| compound | symmetry | case | theory | remark | result | expt. |
|---|---|---|---|---|---|---|
| Pb3S2Se | I4/mmm | - | LDA | without LO-TO splitting | highest phonon wavenumber at q = 0 (without LO–TO splitting) 190 cm^-1 | - |
| AgI | F-43m | - | r2SCAN | without LO-TO splitting | highest phonon wavenumber at q = 0 (without LO–TO splitting) 96 cm^-1 | AgI (P63mc): highest zone-centre phonon = 112 cm⁻¹ (nanostructure, Raman scattering) |
| Zn3P2 | Ia-3 | - | r2SCAN | - | harmonic mean of the directional hole effective masses 0.235 m_e | - |
| TiTaWSi6 | P2 | +1.5% uniaxial strain along [001] | r2SCAN | - | unit cell dimension a 4.712 Å; b 6.482 Å; c-axis lattice parameter 4.786 Å; density 7.633 g/cc; average distance from each atom to its closest neighbor 2.532 Å; minimum first-shell coordination distance d_min of W 2.562 Å | - |
| WTi3Si4 | Pmm2 | at 6 GPa | PET-OMat-S (machine-learned potential) | - | volume 14 Å³ per atom | - |
| ordered Hf0.25Zr0.75Se2 | P-43m | - | r2SCAN | - | calculated bandgap 0.8 eV | - |
| ordered Cd0.5Hg0.5S | R3m | - | PBEsol+D3(BJ) | doubtful: the gap is so narrow that the bands may be crossed or inverted | calculated lowest direct bandgap 0.022 eV | - |
| SnGe | P63/mmc | - | rev-vdW-DF2 | doubtful: it relaxed to a cell whose proportions differ from the given one's by over 8% | formation enthalpy 0.2 eV per atom | - |